r2SCAN predicts that ordered Sn0.5Ge0.5S1.5Se0.5 in C2/m has a bulk modulus of 49 GPa.

MACE-MPA-0+D3(BJ) (machine-learned potential) gives LiNbO3-type lithium tantalate a bulk modulus of 128 GPa. Experimentally, LiTaO3 (R3c) has a bulk modulus of 126.36 GPa (trigonal, 298 K, Hill average of measured adiabatic single-crystal elastic constants).

SevenNet-0 (machine-learned potential) gives ordered Ta0.5Nb0.5Al3 in C2/m a bulk modulus of 128 GPa.

SevenNet-0 (machine-learned potential) gives LaCo2Ge in R-3m a bulk modulus of 91 GPa.

r2SCAN predicts that chalcopyrite zinc silicon arsenide has a bulk modulus of 77 GPa.

PET-MAD-S 1.6 (machine-learned potential) predicts that AuAlNb6 in Pm-3 has a bulk modulus of 145 GPa.

PBE gives rock salt sodium fluoride in Fm-3m a bulk modulus of 46 GPa. Experiment gives it a bulk modulus of 51.4 GPa (4.2 K).

PET-OMAD-S (machine-learned potential) gives AlInScN3 in Cc a bulk modulus of 154 GPa.

PET-MAD-S 1.6 (machine-learned potential) gives In10Sb3PAs6 in P1 a bulk modulus of 52 GPa.

PBEsol gives ordered InAl0.5Ga0.5O3 in Cm a bulk modulus of 164 GPa.

PBE predicts that zinc-blende GaSb in F-43m (remark: doubtful: the k-mesh, or the interpolation on it, may be too coarse) has a bulk modulus of 45 GPa. Measurements on it find a bulk modulus of 56.9 GPa (zincblende, elastic constants).

MACE-MPA-0 (machine-learned potential) predicts that Zn4Ge2SnSiN8 in P1 has a bulk modulus of 163 GPa.

MACE-MPA-0 (machine-learned potential) gives GeSiSO3 in P1 a bulk modulus of 30 GPa.

rVV10 predicts that ordered Mg0.5Cd0.5O in P4/mmm has a bulk modulus of 138 GPa.

PET-OMat-S (machine-learned potential) gives Co3Ti3GeSi2 in P-62m a bulk modulus of 171 GPa.

MACE-MPA-0 (machine-learned potential) gives ordered Na0.5Li0.5NbO3 in R3 a bulk modulus of 68 GPa.

PET-MAD-S 1.6 (machine-learned potential) gives Ag6Sc3Na3As4P2 in P321 a bulk modulus of 62 GPa.

MACE-MPA-0 (machine-learned potential) predicts that Ni5PtFeMn in P4/mmm has a bulk modulus of 199 GPa.

Stillinger-Weber (force field) gives ordered Zn0.75Cd0.25S0.75Se0.25 in Amm2 a bulk modulus of 80 GPa.

PBEsol gives HgZrS3 in R-3c a bulk modulus of 88 GPa.

r2SCAN predicts that iridium (Ir) has a bulk modulus of 380 GPa. Experiment gives Ir (Fm-3m) a bulk modulus of 339 GPa (fcc, high-pressure powder XRD).

EAM (force field) gives TiCo in Pm-3m a bulk modulus of 129 GPa. Experimentally, TiCo (Pm-3m) has a bulk modulus of 154 GPa.

PET-MAD-S 1.6 (machine-learned potential) predicts that ordered PtGe0.5Si0.5 in Pmma has a bulk modulus of 155 GPa.

PET-OMAD-S (machine-learned potential) gives TiTaGe2Si2 in C2 a bulk modulus of 150 GPa.

PBEsol predicts that TaNb3V2C6 in C2/m has a bulk modulus of 318 GPa.

MACE-MPA-0 (machine-learned potential) predicts that MoW2Si6 in C222 has a bulk modulus of 303 GPa.

MACE-MPA-0 (machine-learned potential) gives MgZnSe2 in P3m1 a bulk modulus of 51 GPa.

PET-MAD-S 1.6 (machine-learned potential) gives cubic HgCsCl3 in Pm-3m a bulk modulus of 31 GPa.

SevenNet-l3i5 (machine-learned potential) gives zinc metasilicate (ZnSiO3) in R3c a bulk modulus of 230 GPa. Measurements on ZnSiO3 (ilmenite) find a bulk modulus of 216 GPa (K' assumed 4, static compression XRD).

SevenNet-0+D3(BJ) (machine-learned potential) gives BiSbTe3 in Cm a bulk modulus of 42 GPa.

PBEsol gives Bi3SbS3Te3 in Cm a bulk modulus of 26 GPa.

GFN1-xTB (tight binding) predicts that ordered Sn0.1Ge0.1Si0.8C in P1 has a bulk modulus of 195 GPa.